DFT results

Crystal & Symmetry & Case & experiment & Theory & Remark & Result \\
\hline
ZrW$_5$N$_6$ & C2/m & - & - & MACE-MPA-0 (machine-learned potential) & - & shear modulus (Hill average) 89.80 GPa; Young's modulus (Hill average) 247.5 GPa; Poisson's ratio (Hill average) 0.378; longitudinal speed of sound in a polycrystal 5.761 km/s; transverse speed of sound in a polycrystal 2.553 km/s; elastic Debye temperature 385.8 K \\
In4NPAs2 & Cm & - & - & DFT-LDA & - & volume 24 Å³/atom \\
Mn$_3$Co$_3$Ge$_2$ & Amm2 & - & - & DFT (PBEsol) & doubtful: it includes the strain energy of another functional's geometry & formation energy -0.1 eV/atom \\
rutile TiO$_2$ & - & (001)-plane biaxial strain: +0.5% & unstrained TiO2 (rutile, P42/mnm): highest zone-centre phonon = 826 cm⁻¹ (Raman-active B2g mode) & r2SCAN meta-GGA & without LO-TO splitting & highest zone-center phonon frequency 803 cm-1 \\
SrIn$_2$TiO$_6$ & R32 & - & - & BLYP & without LO-TO splitting & highest zone-center phonon frequency 632 cm-1 \\
ordered AlP$_{0.5}$As$_{0.5}$ & R3m & - & - & DFT (PBE) & - & bulk modulus 75 GPa \\
Cs$_2$ZrBr$_3$I$_3$ & R3m & (0001)-plane biaxial strain: +1% & - & r2SCAN meta-GGA & - & strain normal to the (0001) plane -0.548 % \\
CoTaN2 & P-6m2 & - & - & PET-OMat-S (machine-learned potential) & - & volume 10 Å³/atom \\
ordered In$_{0.25}$Ga$_{0.75}$As & Cm & 46% unlike-species pairs, Cm ordering & - & DFT (PBEsol) & - & volume 24 Å³/atom \\
Bi$_4$P$_3$Cl$_3$ & C2/m & (001)-plane biaxial strain: -0.75% & - & DFT-LDA & - & density of states within about 0.2 eV of the Fermi level 0.311 states/eV per atom \\
B1 PbS & - & - & volume = 25.98 Å³/atom (200 K, diffraction) & DFT (PBEsol) & - & volume 26 Å³/atom \\
BeSnCTe & R3m & - & - & DFT-LDA & - & density of states within about 0.2 eV of the Fermi level 0.564 states/eV per atom; mean Fermi velocity 7.094 10⁵ m/s \\
elpasolite Cs$_2$LiYCl$_6$ & Fm$\bar{3}$m & (110)-plane biaxial strain: +0.5% & - & MACE-MPA-0 (machine-learned potential) & - & energy relative to the unstrained cell 0.164 meV/atom; mean in-plane stress, positive in tension 0.171 GPa \\
ordered Zr$_{0.5}$Ti$_{0.5}$O$_2$ & Cmmm & (100)-plane biaxial strain: -0.8% & Zr0.5Ti0.5O2 (Pbcn): refractive index = 2.2 (film, at 500 nm) & DFT (PBE) & - & lowest optical phonon at the zone centre (negative if imaginary) -173.3 cm⁻¹; mean electronic relative permittivity 6.422; long-wavelength refractive index (mean over directions) 2.534 \\
BiSbTe3 & P3m1 & - & - & DFT-LDA & - & calculated band gap 0.2 eV \\
ScAlO$_3$ & R3c & - & ScAlO3 (perovskite, Pnma): longitudinal speed of sound = 10.08 km/s (isotropic aggregate value), transverse speed of sound = 5.72 km/s (isotropic aggregate) & rigid-ion Morse (force field) & - & elastic constant C44 95.67 GPa; Poisson's ratio (Hill average) 0.285; longitudinal speed of sound in a polycrystal 9.434 km/s; transverse speed of sound in a polycrystal 5.174 km/s; elastic Debye temperature 796.1 K \\
Sc$_2$Ni$_{12}$P$_7$ & P$\bar{6}$ & - & a = 9.013, c = 3.59 Å (diffraction) & DFT (PBE) & - & lattice constant a 8.975 Å; lattice constant c 3.595 Å \\
ordered Sn$_{0.5}$Si$_{0.5}$C & P3m1 & uniaxially strained by -1% along [0001] & - & r2SCAN meta-GGA & - & calculated smallest direct gap 2.138 eV \\
MnCoB2 & Pmn21 & - & Co0.5Mn0.5B (alloy, Pnma): saturation moment per atom = 0.4245 μB (VSM) & WC & - & net magnetic moment 0.5 μB/atom \\
wurtzite BAs & P63mc & - & BAs (F-43m): volume = 13.63 Å³/atom (diffraction) & PET-OMat-S+D3(BJ) (machine-learned potential) & - & volume 14 Å³/atom \\
ZrSiCSn & P3m1 & - & - & DFT (PBE) & - & density of states within about 0.2 eV of the Fermi level 0.541 states/eV per atom \\
ordered PbS$_{0.125}$Te$_{0.875}$ & Pmmm & - & - & PET-OMAD-S (machine-learned potential) & without LO-TO splitting & highest zone-center phonon frequency 140 cm-1 \\
In$_4$AlGaSe$_6$ & - & sheet & - & MACE-MPA-0 (machine-learned potential) & - & formation energy -0.6 eV/atom \\
Ce$_2$HfO$_6$ & Immm & - & - & MACE-MPA-0 (machine-learned potential) & - & bulk modulus 198 GPa \\
2H-WSe$_2$ & P6$_3$/mmc & - & - & GFN1-xTB (tight binding) & - & lowest optical phonon at the zone centre (negative if imaginary) 23.70 cm⁻¹ \\
YCI & - & sheet, +3% uniaxial strain along a shortest lattice vector, other dimensions held & - & MACE-MPA-0 (machine-learned potential) & - & energy relative to the unstrained cell 5.891 meV/atom; uniaxial stress, positive in tension 2.544 N/m \\
Fe$_5$Mo$_3$ & Im$\bar{3}$m & - & - & EAM (force field) & - & shear modulus (Hill average) 89.26 GPa; Young's modulus (Hill average) 233.4 GPa; elastic constant C11 289.9 GPa; elastic constant C12 158.7 GPa; elastic constant C44 109.7 GPa \\
Na$_4$BiVO$_6$ & C2/c & - & - & PBE+U & - & net magnetic moment 0.0 μB/atom \\
BaSrIn$_2$O$_5$ & Cc & uniaxially strained by +1.5% along [100] & - & PBEsol+D3 & doubtful & hole mass (harmonic mean over directions) 0.777 m_e \\
InGa2As3 & Imm2 & - & - & DFT (PBE) & doubtful & shear modulus (Hill average) 33.21 GPa; Young's modulus (Hill average) 83.15 GPa; Poisson's ratio (Hill average) 0.252; Vickers hardness (empirical estimate) 5.015 GPa; longitudinal speed of sound in a polycrystal 4.398 km/s; transverse speed of sound in a polycrystal 2.534 km/s \\
Cu2Ag5In3 & Pm & at 1.5 GPa & - & WC & - & volume 18 Å³/atom \\
Hf$_2$WVO$_8$ & Cmmm & - & - & r²SCAN+rVV10 & - & density of states within about 0.4 eV of the Fermi level 0.296 states/eV per atom; spin polarisation near the Fermi level 73.85 %; largest spin moment on one atom 2.323 μB \\